DFT results

With GLLB-SC, we obtain for Al₂InGaO₆ [R3, #146] (+1.6% uniaxial strain parallel to [112̄0]) an electron band mass of 0.36 m_0.

Calculations on Cd₃In₂GeO₈ [Cm, #8] (-3% uniaxial strain parallel to [100]) with DFT (LDA) yield a mean atomic volume of 13 A^3/atom.

Calculations on InAlPAs [R3m, #160] with DFT-r2SCAN yield a mean atomic volume of 24 A^3/atom.

Calculations on Pd₂GeSi [P4/mmm, #123] with SevenNet-l3i5 (machine-learned potential) (remark: doubtful: it relaxed to a cell whose proportions differ from the given one's by over 8%) yield an enthalpy of formation of -0.2 eV atom⁻¹.

With GFN1-xTB (tight binding), we obtain for Al₄P₂AsSb [Pmm2, #25] (-1.5% uniaxial strain parallel to [001]) a mean atomic volume of 22 A^3/atom.

Calculations on Na₃BN₂ [P2₁/c, #14] with HSE06@PBE yield a calculated direct band gap of 3.036 eV.

With DFT-r2SCAN, we obtain for YAl3O6 [R3] (+2.4% uniaxial strain along [0001]) an energy difference ΔE with respect to the unstrained lattice of 4.827 meV/atom and a longitudinal stress in uniaxial tension (+) or compression (−) of 7.035 GPa.

With DFT-PBEsol, we obtain for Ag₄OI₂ [I4/mmm, #139] a lowest optical phonon frequency at Γ (imaginary shown as negative) of -40.37 cm-1.

Experiment gives Cu2O (Pn-3m) a band gap of 2.17 eV. Calculations on cuprite (copper(I) oxide) with HSE03 yield a calculated VBM–CBM gap of 1.8 eV.

With PET-OMAD-S (machine-learned potential), we obtain for VPt₂Si₃ [Pmc2₁, #26] a modulus of rigidity (Hill average) of 92.35 GPa, a VRH Young's modulus of 237.6 GPa, an isotropic Poisson ratio (VRH) of 0.286, a longitudinal wave speed cL in a polycrystal of 5.466 km/s, a polycrystalline shear wave velocity of 2.991 km/s and an elastic Debye temperature θD of 411.1 K.

Calculations on MoAg [P6̄m2, #187] with DFT (LDA) yield an enthalpy of formation of 0.5 eV atom⁻¹.

Calculations on SnSiC₂ [R3m, #160] with PBE+D3 yield an enthalpy of formation of 0.7 eV atom⁻¹.

Calculations on BaSrZr2O6 [Pmm2] with MACE-MPA-0 (machine-learned potential) yield an enthalpy of formation of -3.4 eV atom⁻¹.

Experimentally, unstrained PbS (Fm-3m) has a volume of 25.86 Å³/atom (120 K, diffraction). With PET-OMat-S (machine-learned potential), we obtain for galena (lead(II) sulfide) [Fm3̄m, #225] (-1% (001) biaxial strain) a mean atomic volume of 27 A^3/atom.

With DFT-PBE, we obtain for La₂Sb [I4/mmm, #139] (+1.6% biaxial (001) strain at constant perpendicular cell length) a near-Fermi-level density of states (DOS, window half-width ≈ 0.2 eV) of 1.341 states/eV per atom, an energy difference ΔE with respect to the unstrained lattice of 5.935 meV/atom and a mean in-plane stress σ∥ (positive = tensile) of 1.696 GPa.

With DFT-PBE, we obtain for cubic PTO (Pmmm initial structure) a ΔE relative to P4mm of 38.54 meV/atom.